DFT results

With r2SCAN, we obtain for tetragonal Ag4Rb2KCsTe4 (I4mm) a calculated minimum direct band gap of 1.294 eV.

Calculations on β-TaNO (P2_1/c) (+0.8% biaxial strain in the (010) plane) with PBE0+SOC yield a calculated minimum direct band gap of 4.101 eV. When unstrained TaNO (P21/c) is measured, the smallest direct gap is 2.67 eV (powder, optical).

With HSE06, we obtain for Al3P2Sb (I-4m2) (+2% uniaxial strain along [001], other dimensions held) a calculated minimum direct band gap of 1.874 eV.

With mTASK, we obtain for monoclinic Sn2AgP3 (Cc) a calculated minimum direct band gap of 0.454 eV.

With DD-r2SCANH, we obtain for orthorhombic Mg3SrO4 (Cmmm) (on the lattice of CaMg3O4) a calculated minimum direct band gap of 6.939 eV.

Calculations on tetragonal K4H3F (I4/mmm) with r2SCAN yield a calculated minimum direct band gap of 4.142 eV.

Calculations on Pb2GeSSe2 (Imm2) (on the lattice of Pb2SnSSe2) with vdW-DF yield a calculated minimum direct band gap of 0.876 eV.

With DD-RSH-CAM, we obtain for rhombohedral TiSiC2 (R3m) a calculated minimum direct band gap of 2.155 eV.

Calculations on tetragonal WMgO4 (I4_1/a) with HSE06 yield a calculated minimum direct band gap of 4.512 eV. As measured, WMgO4 (wolframite, P2/c) has a band gap of 4.06 eV (direct, optical absorption).

With PBEsol, we obtain for rhombohedral H4SnNBr3 (R3) a calculated minimum direct band gap of 1.509 eV.

With HSEsol, we obtain for alpha-MgH2 (P4_2/mnm) (at 3 GPa) a calculated minimum direct band gap of 5.805 eV.

Calculations on monoclinic Ag2Lu2Se3S (Cm) (at 2 GPa) with vdW-DF-cx yield a calculated minimum direct band gap of 1.622 eV.

Calculations on tetragonal SnSi2 (I-4m2) with LMBJ yield a calculated minimum direct band gap of 0.813 eV.

With MS1, we obtain for rhombohedral ordered AlP0.5Sb0.5 (R3m) (-4.5% biaxial strain in the (10-10) plane, other dimensions held) a calculated minimum direct band gap of 0.872 eV.

With SCAN+rVV10, we obtain for MgS (Pmmn) (on the lattice of MgSe) a calculated minimum direct band gap of 3.419 eV.

With HISS+SOC, we obtain for orthorhombic SnCa2Te3 (Immm) a calculated minimum direct band gap of 1.643 eV.

Calculations on half-Heusler PdScSb (F-43m) (+1% biaxial strain in the (001) plane) with HSE12 yield a calculated minimum direct band gap of 1.522 eV.

Calculations on β-Mo2HfO8 (C2/c) with HLE17 yield a calculated minimum direct band gap of 3.087 eV.

With r2SCAN, we obtain for rhombohedral RhAg2RbF6 (R-3) (-0.8% biaxial strain in the (11-20) plane) a calculated minimum direct band gap of 2.285 eV.

With HSE06, we obtain for tetragonal Al2InNAs2 (I-4m2) (+3% biaxial strain in the (001) plane) a calculated minimum direct band gap of 0.723 eV.

Calculations on Ga3AlN4 (I-42m) (-4.5% uniaxial strain along [001]) with B1WC yield a calculated minimum direct band gap of 3.477 eV. Experimentally, Ga3AlN4 (alloy, P63mc) has a band gap of 3.95 eV (film, 106 nm, 300 K, spectroscopic ellipsometry).

Calculations on rhombohedral SnZnF6 (R-3) (+3% biaxial strain in the (0001) plane) with LDA yield a calculated minimum direct band gap of 3.723 eV.

Calculations on monoclinic Cd2Si2AsP3 (C2) with PBEsol yield a calculated minimum direct band gap of 1.163 eV.

Calculations on tetragonal MgO (P4_2/mnm) with HSE06 yield a calculated minimum direct band gap of 5.153 eV. Measurements on MgO (rock salt, Fm-3m) find a band gap of 7.7 eV.

Calculations on Ba2MgSe2Cl2 (I4/mmm) with DD-RSH-CAM yield a calculated minimum direct band gap of 4.379 eV.

With PBEsol, we obtain for CuAuCdGeS3Te (P1) (at 2 GPa) (remark: doubtful: two programs disagree under PBEsol) a calculated minimum direct band gap of 0.468 eV.

Calculations on monoclinic Al2S2ClBr (Cm) (+2.4% biaxial strain in the (010) plane) with HSE06+D3 yield a calculated minimum direct band gap of 4.461 eV, an elastic strain energy of 1.251 meV per atom and an average in-plane normal stress (+ tensile, − compressive) of 0.342 GPa.

With HSE06, we obtain for tetragonal GaN (P4_2/mnm) (at 12 GPa) a calculated minimum direct band gap of 3.582 eV. Experiment gives GaN (hexagonal, P63mc) at ambient pressure a band gap of 3.5 eV (0 K).

With r2SCAN+SOC, we obtain for tetragonal Al4NSb3 (I-42m) (+4.5% uniaxial strain along [110]) (remark: doubtful: the gap is so narrow that the bands may be crossed or inverted) a calculated minimum direct band gap of 0.428 eV.

With GW (G0W0 from r2SCAN), we obtain for HgZn4Te5 (Imm2) a calculated minimum direct band gap of 1.752 eV.

Calculations on rhombohedral Ga3ScZn2O8 (R-3m) with GW (G0W0 from r2SCAN) yield a calculated minimum direct band gap of 4.773 eV.

With HSE06, we obtain for RbLiZrF6 (P312) (on the lattice of CsLiZrF6) a calculated minimum direct band gap of 9.170 eV.